DFT results

Compound  Symmetry  System  Functional  Remark  Result  expt.
CuPt-ordered GaInSb2  R3m  at a pressure of 1 GPa  B3LYP  -  theoretical E_gap 0.46 eV  Ga0.5In0.5Sb (alloy, F-43m) at ambient pressure: band gap = 0.43 eV
TlNaF4  R-3m  -  PET-MAD-S 1.6 (machine-learned potential)  without LO-TO splitting  highest Γ-point phonon frequency 463 cm⁻¹  -
Pt4Mn  I4/mmm  -  PBEsol  -  magnetization M 0.76 μB/atom  -
Mo2Nb2SSe7  P3m1  +0.8% uniaxial deformation along [1-100]  PBE+D3(BJ)  -  average lateral strain -0.168 %  -
Ge2SiC  P-4m2  (100) biaxial strain, ε = +1%  LAK  -  DOS within ~0.2 eV of EF 0.020 states/eV per atom; elastic strain energy 2.839 meV atom⁻¹; average in-plane stress (σxx + σyy)/2 (tensile > 0) 2.401 GPa  -
vanadium(III) oxide chloride  Pmmn  (001) biaxial strain, ε = -2.4%  vdW-DF2  -  cell volume per atom 17.1 A^3/atom  unstrained VOCl (Pmmn): volume = 16.44 Å³/atom (diffraction)
germanium diselenide  I-42d  -  PBE  -  single-crystal elastic constant C33 29.76 GPa; single-crystal elastic constant C44 15.76 GPa; Voigt-Reuss-Hill Poisson ratio ν_VRH 0.220; longitudinal sound velocity vl (polycrystalline) 2.585 km/s; shear sound speed (polycrystalline) 1.550 km/s; Debye temperature derived from elastic moduli 165.0 K  -
Mg2STe  P3m1  +1% biaxial strain in the (0001) plane  HSEsol  -  theoretical min. direct gap 2.427 eV  -
CoVC2  Pnma  -  PBE  -  E_form 0.24 eV/atom  -
In2Ga2AlN5  Imm2  -  PBE  -  CBM effective mass 0.13 m_e  -
Pt3Ru3Ce2B4  P6/mmm  +0.75% uniaxial deformation along [0001]  PBEsol  -  average lateral strain -0.309 %  -
MoWTe4  Pmmn  +1.5% axial strain along [001] at fixed cross-section  PBE  doubtful  CBM effective mass 0.62 m_e  -
Cu6Cl5I  Cmmm  -  PBE  doubtful: it includes the strain energy of another functional's geometry  E_form -0.17 eV/atom  -
SnMg2GeO6  R3  -  rigid-ion Morse (force field)  -  Voigt–Reuss–Hill shear modulus 106.9 GPa; modulus of elasticity (Hill average) 272.7 GPa; single-crystal elastic constant C11 350.5 GPa; single-crystal elastic constant C12 128.2 GPa; single-crystal elastic constant C13 131.6 GPa; single-crystal elastic constant C33 339.7 GPa  -
GeSiO4  F-43m  -  HSE06@PBE  -  theoretical E_gap 6.03 eV  -
HgCdSeTe  R3m  constrained to the MgHgSeTe lattice  PET-OMat-S (machine-learned potential)  -  lowest zone-centre optic mode frequency (negative when imaginary) 23.79 cm⁻¹  -